| compound | space group | system | measured | method | remark | result |
|---|---|---|---|---|---|---|
| MnFePt6 | Fm-3m | - | - | DFT-PBEsol | - | density of states within about 0.2 eV of the Fermi level 0.917 states/eV per atom; spin polarisation near the Fermi level -3.82 %; largest spin moment on one atom 3.754 μB |
| SnGe2Se3 | Cm, monoclinic | - | - | DFT-PBE | - | volume 25.6 Å³ per atom |
| GaP | - | - | band gap = 2.26 eV (300 K) | GW (G0W0 from PBE) | - | theoretical band gap 2.07 eV |
| BaAl2HfO6 | R32, rhombohedral | - | - | vdW-DF | doubtful: it includes the strain energy of another functional's geometry | formation energy -3.08 eV per atom |
| ordered Hf0.5Ti0.5SSe | - | ultrathin sheet, -1.6% biaxial strain in its plane | - | HSE03 | - | theoretical smallest direct gap 0.519 eV |
| ZnSnAs2 | R3m | - | - | DFT-PBEsol | doubtful: it includes the strain energy of another functional's geometry | energy relative to the P3m1 structure -14.19 meV/atom |
| ordered ZnS0.875Se0.125 | P3m1, trigonal | +1.5% biaxial strain in the (0001) plane | - | DFT-PBE | - | theoretical band gap 1.48 eV |
| ordered W0.5Mo0.5S2 | - | ultrathin sheet, +1% uniaxial strain along a shortest lattice vector | - | HSE06@PBE | - | ionization potential 6.01 eV |
| HfSi2 | Immm, orthorhombic | - | - | MACE-MPA-0 (machine-learned potential) | doubtful: it relaxed to a cell whose proportions differ from the given one's by over 8% | formation energy -0.32 eV per atom |
| SnGeSb2Te5 | Cm | +1% uniaxial strain along [001] | - | DFT-r2SCAN | - | energy relative to the unstrained cell 0.307 meV/atom; uniaxial stress, positive in tension 0.330 GPa |
| ordered Ti0.5Zr0.5C | P4/mmm, tetragonal | - | - | DFT-PBE | - | elastic Debye temperature 774.6 K |
| TiMoN2 | P6_3/mmc, hexagonal | - | - | AM05 | - | lowest optical phonon at the zone centre (negative if imaginary) 132.5 cm⁻¹ |